Simulation summary

Crystal & Space group & System & experimental value & Method & Remark & Computed band gap [eV] \\
\hline
trigonal ordered Mg$_{0.25}$Zn$_{0.75}$O & P3m1 & (0001) in-plane biaxial strain of +1% & Mg0.25Zn0.75O (alloy, wurtzite, P63mc): band gap = 3.8 eV (film, 300 K, optical absorption) & HSE06@PBE & - & 2.99 \\
trigonal In$_2$B$_2$N$_3$P & P3m1 & - & - & r2SCAN+rVV10 & - & 0.00 \\
rhombohedral MgGePBi & R3m & P = 4 GPa & - & PBE & - & 0.00 \\
tetragonal ZrLiPb$_2$ & P4/nmm & at the lattice parameters of ZrCuPb$_2$ & - & LAK & - & 0.00 \\
Zr3Cu4Ge2 & P-62m & +2% uniaxial strain along [1-100], other dimensions held & - & PBE & - & 0.00 \\
ScInN2 & R-3m & -0.8% biaxial strain in the (0001) plane & - & HSEsol & - & 2.98 \\
orthorhombic GeF$_2$ & P2$_1$2$_1$2$_1$ & - & - & r2SCAN & - & 4.46 \\
orthorhombic HfTeO$_4$ & Cmmm & - & - & PBE0@PBE & - & 2.95 \\
ilmenite CdTiO$_3$ & - & (0001) in-plane biaxial strain of +1% & CdTiO3 (R-3): band gap = 4.03 eV (film, 174.85 nm, UV-Vis transmission) & HSE06 & - & 4.68 \\
AuIn2Sn2Sb & R3m & +2.4% biaxial strain in the (0001) plane & - & TPSS & - & 0.00 \\
rhombohedral AuScNI & R3m & - & - & LDA & - & 0.00 \\
CrFeBr6 & - & sheet, +1.6% biaxial strain in its plane & - & HSE06 & not the ground state & 2.50 \\
TiMo2VS8 & P-6m2 & - & - & LDA & - & 0.00 \\
gamma-InSe & - & P = 1.5 GPa & InSe (layered bulk crystal, polytype not specified, R3m) at ambient pressure: band gap = 1.35 eV (optical transmission) & PBE+D3(BJ) & - & 0.35 \\
α-WO$_3$ & P4/nmm & +3% axial strain in the [110] direction & unstrained WO3 (phase not stated): band gap = 2.8 eV (indirect, approximate) & HSE06@PBE & doubtful: the step to a band edge, which was taken from another method's bands, may not hold here & 2.09 \\
monoclinic Hf$_3$VB$_4$ & Pm & - & - & PBEsol & - & 0.00 \\
h-BN & - & - & band gap = 6.0 eV (hexagonal) & HSEsol & - & 4.77 \\
tetragonal ordered KTa$_{0.5}$Nb$_{0.5}$O$_3$ & P4mm & (001) in-plane biaxial strain of +0.8% & unstrained KTa0.5Nb0.5O3 (alloy): band gap = 3.6 eV & HSE06@PBE & - & 3.42 \\
CdBr2 & - & sheet, +0.75% biaxial strain in its plane & - & HSE06 & - & 4.19 \\
hexagonal PbS & P6$_3$/mmc & - & PbS (phase not stated): band gap = 0.4 eV (298 K, depends on assumed effective masses, p-n junction measurements) & GW (G0W0 from LDA) & - & 2.13 \\
HfZr3 & P63/mmc & +1.6% biaxial strain in the (0001) plane & - & PBEsol & - & 0.00 \\
In2SeS & - & sheet & - & PBE & - & 1.51 \\
orthorhombic NaCuO$_2$ & Cmcm & - & - & PBE & - & 0.26 \\
cubic NiS & Fm-3m & (001) in-plane biaxial strain of -0.5% & unstrained NiS (hexagonal NiAs-type, low-temperature phase, P63/mmc): band gap = 0.15 eV (single crystal, optical reflectivity) & revPBE & - & 0.00 \\
orthorhombic ordered Sn$_{0.25}$Si$_{0.75}$O$_2$ & Immm & (010) in-plane biaxial strain of -1.5% & - & PBE & - & 3.64 \\
Co3Pd3In2Sn2 & Pmm2 & - & - & r2SCAN & - & 0.00 \\
trigonal ordered In$_{0.5}$Ga$_{0.5}$CuO$_2$ & P-3m1 & - & - & HSEsol & - & 1.83 \\
Hg4S2SeTe & P3m1 & - & - & r2SCAN & - & 0.00 \\
cubic Rb$_2$PdF$_6$ & Fm-3m & - & - & rev-vdW-DF2 & - & 2.20 \\
HfTiO4 & Cm & - & HfTiO4 (orthorhombic, Pbcn): optical gap = 3.42 eV (film, annealed, indirect allowed transition, XPS Hf:Ti 0.38:0.62, optical absorption) & PBEsol & - & 3.10 \\
triclinic NaHZnP$_2$O$_7$ & P-1 & - & - & HSE06@PBE & - & 6.45 \\
orthorhombic ordered Na$_{0.5}$Li$_{0.5}$GaSe$_2$ & C222$_1$ & +1.5% axial strain along [010] at fixed cross-section & - & B3LYP & - & 3.13 \\